First-principles data

| Compound | Symmetry | Functional | Mean atomic volume [Å³/atom] | experiment |
|---|---|---|---|---|
| Li$_{2}$NbTaO$_{6}$ | R3 | MACE-MPA-0 (machine-learned potential) | 12 | - |
| cubic perovskite SrZrO$_{3}$ | - | RPBE | 15 | SrZrO3 (Pnma): volume = 13.79 Å³/atom (diffraction) |